First-principles data

We ran r2SCAN+D3(BJ) on CuPt-ordered GaP0.5As0.5 (ε_[0001] = -1.5%, uniaxial) and found that its total energy per atom referenced to zero strain is 2.449 meV atom⁻¹ and its uniaxial stress (tension positive) is -2.398 GPa.
When ordered InP0.875As0.125 (#146) (ε_[0001] = -1.2%, uniaxial) is calculated with r²SCAN, the total energy per atom referenced to zero strain is 1.056 meV atom⁻¹ and the uniaxial stress (tension positive) is -1.162 GPa.
When Pb3Hf2SnO9 (P3m1) is calculated with MACE-MPA-0 (machine-learned potential), the incompressibility is 130 GPa.
When NaNiPO4 (Pnma) is calculated with PBE+U, the cell length a is 11.36 Å, the lattice parameter b is 6.448 Å and the lattice constant c is 4.689 Å.
When Co2Fe3 (#12) (biaxial ε∥ = +2%, (010) plane) is calculated with GGA-PBE, the average DOS within approximately ±0.2 eV of the Fermi level is 0.650 states/eV per atom, the electron spin polarization in an energy window around EF is -54.65 %, the highest spin moment of any atom is 2.642 μ_B and the half-trace of the in-plane stress tensor (compression negative) is 5.080 GPa.
When TiW (#221) (biaxial ε∥ = +0.5%, (001) plane) is calculated with GGA-PBE, the volume is 16.1 Å3/atom.
When NaO2SV (#123) (using the NaTaO2S cell parameters) is calculated with GGA-PBE, the highest spin moment of any atom is 0.000 μ_B.
When ordered Si2.5Ge0.5C2 (#160) is calculated with r2SCAN+rVV10 (remark: doubtful: the cells may differ in a second way, such as a distortion that only some of them made, so their differences needn't come from the stated change), the lattice constant c is 47.83 Å and the volumetric mass density is 3.396 g cm⁻³.
We ran GW (G0W0 from PBE) on portlandite (CaH2O2) and found that its calculated direct band gap is 6.818 eV.
We ran GGA-PBEsol on α-cristobalite O2Si (remark: without LO-TO splitting) and found that its top zone-centre optical mode is 1184 cm-1. As measured, it has a highest zone-centre phonon of 1196 cm⁻¹ (powder, infrared spectroscopy).
When Bi4CaMgMn2 (#25) is calculated with r²SCAN (remark: doubtful), the average DOS within approximately ±0.2 eV of the Fermi level is 0.211 states/eV per atom.
When CNbSY (#160) is calculated with PET-OMat-S (machine-learned potential), the G_Hill is 80.67 GPa, the VRH Young's modulus is 202.8 GPa, the elastic modulus C11 is 246.1 GPa, the elastic modulus C12 is 72.93 GPa, the elastic modulus C13 is 95.30 GPa and the elastic modulus C33 is 234.6 GPa.
When BaAl2ZrO6 (P4/mmm) is calculated with GGA-PBEsol, the heat of formation is -2.94 eV per atom.
We ran GGA-PBE on C3Mn2Ti5 (#166) and found that its cell length a is 3.025 Å and its lattice constant c is 48.09 Å.
When inverse perovskite Ca3OSn is calculated with HSE, the calculated bandgap energy is 0.44 eV.
We ran r²SCAN on InLa2Rh2 (#127) and found that its calculated bandgap energy is 0.00 eV.
We ran r²SCAN on KRb3Ni2O4 (Amm2) and found that its net spin moment is 0.40 μ_B/atom.
When Mg7PbSe6Te2 (Amm2) (+1.2% uniaxial strain along [001]) is calculated with GGA-PBEsol, the volume is 29.3 Å3/atom.
We ran DFT-LDA on AlS3Y (#167) (pressure: 2.5 GPa) and found that its volume is 18.0 Å3/atom.
When ordered Si0.5Ge2.5N4 (#6) (biaxial ε∥ = +0.75%, (010) plane) is calculated with BLYP (remark: doubtful), the orientationally averaged effective hole mass (harmonic average) is 3.954 m0.
When Ba2O6RuTi (#123) is calculated with MACE-MPA-0 (machine-learned potential) (remark: without LO-TO splitting), the top zone-centre optical mode is 561 cm-1.
We ran GGA-PBEsol on Be2MgP2 (#164) and found that its lowest optical phonon frequency at Γ (imaginary shown as negative) is 161.8 cm-1, its average high-frequency dielectric constant is 9.750, its mean long-wavelength refractive index is 3.122 and its birefringence n∥ − n⊥ relative to the optic axis is 0.046.
When Ag2FO3V (#15) is calculated with PBE+U, the cell length a is 10.23 Å, the lattice parameter b is 5.643 Å, the lattice constant c is 15.40 Å and the angle between the a and c axes of the conventional cell is 101.7 deg.
We ran WC on a sheet of InSe and found that its EA is 4.30 eV.